First-principles data

Calculations on the scandium indium aluminum nitride ScInAlN3 (I4mm) (-1% axial strain in the [110] direction) with PBEsol yield a mean transverse strain of 0.288 %.
Calculations on LiGeVO4 (Cmcm) with PBE+U yield a formation energy of -2.37 eV/atom.
With PBE, we obtain for alpha-quartz silica (P3121) a calculated smallest direct gap of 6.001 eV. When SiO2 (P42/mnm) is measured, the optical gap is 8.75 eV (single crystal, 290 K, optical absorption threshold).
With LDA, we obtain for WMoCuAl5 (P4/mmm) (-1.6% biaxial strain in the (001) plane) a volume of 13.7 Å³/atom.
With SCAN, we obtain for rutile manganese(II) fluoride (P42/mnm) (remark: not the ground state) a largest spin moment on one atom of 4.535 μB. Experiment gives it an ordered moment of 5 μB (rutile, for Mn).
Calculations on ordered Cd0.5Zn0.5S (Pmc21) with rSCAN yield a calculated smallest direct gap of 1.889 eV.
Calculations on InAlAsSb (Pmm2) (+1.2% biaxial strain in the (001) plane) with PBE (remark: without LO-TO splitting) yield a highest zone-center phonon frequency of 310 cm-1.
Calculations on CuVBr2F (P2/m) with PBEsol+U yield a net magnetic moment of 0.60 μB/atom.
With r²SCAN, we obtain for C3Si5 (P3m1) a density of 3.003 g/cm³, a mean distance to the nearest neighbour of 1.901 Å, a lattice constant a of 3.188 Å, a lattice constant c of 11.08 Å and a mean distance from the C site to its 4 nearest neighbours of 1.926 Å.
Calculations on Cd2InC (Cmcm) with MACE-MPA-0 (machine-learned potential) yield a volume of 22.4 Å³/atom.
With r²SCAN+SOC, we obtain for WPb3O5BrCl (Cmcm) (-3% (010) biaxial strain) a calculated smallest direct gap of 2.603 eV.
Calculations on SiCO4 (Cmmm) with WC yield a calculated smallest direct gap of 2.246 eV.
Calculations on yttrium nitride (P4/nmm) with WC yield a volume of 15.1 Å³/atom. In experiments on YN (Fm-3m), the volume is 14.50 Å³/atom (diffraction).
Calculations on LaYCo4Au4As4 (Pm) (+2% uniaxial strain along [100]) with MACE-MPA-0 (machine-learned potential) yield a volume of 17.4 Å³/atom.
With PET-OMat-S+D3(BJ) (machine-learned potential), we obtain for GeSSe (Pc) a bulk modulus of 23 GPa.
Calculations on beta-InSe (P63/mmc) (-1.5% biaxial strain in the (0001) plane) with PBE+D3(BJ) (remark: without LO-TO splitting) yield a highest zone-center phonon frequency of 229 cm-1. Experimentally, unstrained InSe (P63/mmc) has a highest zone-centre phonon of 227 cm⁻¹ (micro-Raman at room temperature).